ErLuCl6 (C2/c)
functional: r²SCAN+rVV10
cell volume per atom: 29 A^3/atom

BiCd2O2(PO4) (Cc, #9)
functional: r2SCAN
crystallographic density D_x: 6.70 g/cm3
decomposition energy ΔE_d (compound minus competing phases): -22 meV per atom
atomisation energy per atom: 4.29 eV/atom

KBaPt3Sb3 (P-6)
functional: r²SCAN+rVV10
cell volume per atom: 32 A^3/atom

hcp Sc (P63/mmc), (0001) surface
functional: PBE
vacuum work function: 3.5 eV
experiment: Sc (hcp, P63/mmc): work function = 3.5 eV

Li3LuBr6 (C2)
functional: r²SCAN with spin-orbit coupling, ΔSCF scaled to measurement
E_abs(Bi³⁺, A band): 3.30 eV

Si: the Si(001) surface with 1 B and 3 Ge added, and 1 Si removed, structure da12a3
functional: our DFT code (PBEsol)
total energy change from the initial state: -0.32 eV

Ba3CaNd8Pd4O20 (Aea2, #41), spin polarization neglected
functional: r2SCAN
cell volume per atom: 15 A^3/atom

(001)-oriented ScIrBi surface (I4mm, #107)
functional: r²SCAN+rVV10
E_surf: 0.2 J/m^2

V2Si2O9 (C2/c, #15)
functional: DD-r²SCANH
E_g^dir − E_g (DD-r2SCANH): 0.17 eV

SrMgSi2O6 (P-1)
functional: r2SCAN
net magnetization: 0.0 Bohr magnetons per atom

tin sesquioxide (Sn2O3) (P4_2/m, #84)
functional: r2SCAN
cell volume per atom: 15 A^3/atom

LaRhGe (Pmmn, #59), spin polarization neglected
functional: r²SCAN+rVV10
crystallographic density D_x: 8.02 g/cm3
atomisation energy per atom: 5.66 eV/atom
density of states at the Fermi level: 0.465 per eV per atom

Si(111) terminated with 2/3 H and 1/3 SH under +2.5% strain
functional: our DFT code (r²SCAN)
ionization potential: 4.92 eV
electron affinity (EA): 4.33 eV

BiAuW2O8 (C2/c, #15)
functional: r2SCAN
cell volume per atom: 14 A^3/atom

Ga3InSb4 as modeled
functional: VASP (HSE06, coarse mesh)
second-order radiative rate coefficient B: 0.522 10⁻¹⁰ cm³/s
log₁₀ of the direct h-h-e Auger–Meitner coefficient C_p: -26.95 cm⁶/s
lowest X- or L-valley energy relative to the Γ conduction-band minimum: 0.351 eV

Ca2P2S6 (P2_1/c, #14)
functional: r²SCAN (on a learned potential's structures, which DFT didn't relax again where its forces were small, with any size correction from that potential's own relaxations)
calcium vacancy migration energy for three-dimensional diffusion: 1.69 eV

argutite (germanium dioxide)
functional: HSE06
theoretical E_gap: 3.8 eV
experiment: band gap = 4.68 eV (rutile, 10 K, optical absorption)

TiN: the TiN(001) surface with 1 N, 1 Si and 1 Ti added, structure aa2dc4
functional: our DFT code (PBEsol)
total energy change from the initial state: -4.15 eV

TiCoNi2 (Ama2, #40)
functional: r2SCAN
largest local moment: 1.21 Bohr magnetons
spontaneous magnetization: 0.24 T
unsigned degree of spin polarisation at E_F: 50 %
FM stabilisation energy against the most favourable competing order: 37.3 meV per magnetic atom

(101)-oriented NbRh surface (P4/mmm, #123)
functional: learned potential, on a structure that it relaxed and DFT didn't
H adsorption energy from a machine-learned potential (structure relaxed with the same potential): -0.91 eV
N adsorption energy from a machine-learned potential (structure relaxed with the same potential): -1.78 eV
ΔE_ads(H*) − ΔE_ads(N*) (MLFF energies, MLFF-optimised structures): 0.87 eV

Sr2IrAu (Fm-3m), (100) surface, another cut
functional: PBE
E_surf: 1.3 J/m^2

Zr4Cu3Ge8 (P-42m, #111)
functional: r2SCAN
cell volume per atom: 17 A^3/atom

Hg4SF6 (Fd-3m, #227)
functional: r2SCAN
crystallographic density D_x: 8.50 g/cm3
decomposition energy ΔE_d (compound minus competing phases): 20 meV per atom
atomisation energy per atom: 2.30 eV/atom

lutetium oxyhydroxide (LuO(OH)) (Pmn2_1, #31)
functional: r2SCAN
net magnetization: 0.0 Bohr magnetons per atom

LiZn2GaO4 (I-4, #82)
functional: r²SCAN+rVV10
crystallographic density D_x: 5.08 g/cm3
decomposition energy ΔE_d (compound minus competing phases): 14 meV per atom
atomisation energy per atom: 4.37 eV/atom

rocksalt indium monoselenide
functional: r2SCAN
formation energy per atom: -0.5 eV/atom
experiment: InSe (phase not stated): formation enthalpy = -118 kJ/mol (298.15 K)

LaOsIrP2 (P4/nmm, #129)
functional: r2SCAN
crystallographic density D_x: 11.39 g/cm3
decomposition energy ΔE_d (compound minus competing phases): 5 meV per atom
atomisation energy per atom: 6.20 eV/atom
density of states at the Fermi level: 0.30 per eV per atom

niobium-doped WS2 with a dopant concentration of 10^20.4 cm⁻³, grown at 700 °C and anion share 1
functional: VASP (PBEsol)
log₁₀ of the free-hole density n_h in cm⁻³: 20.40
supersaturation expressed as a chemical potential difference: -0.105 eV

Lu2Os (I4/mmm, #139)
functional: PBE
cell volume per atom: 23 A^3/atom

(001)-oriented Lu3InSe6 surface (C2/m, #12), alternative termination
functional: r²SCAN+rVV10
remark: may be polar
E_surf: 0.6 J/m^2

(101)-oriented LaNi2P2 surface (I4/mmm, #139), spin polarization neglected
functional: PBE
E_surf: 1.0 J/m^2

PbSb2O6-type strontium metaantimonate (P-31m, #162)
functional: HSE06
theoretical E_gap: 4.9 eV
experiment: band gap = 5.0 eV (powder, optical)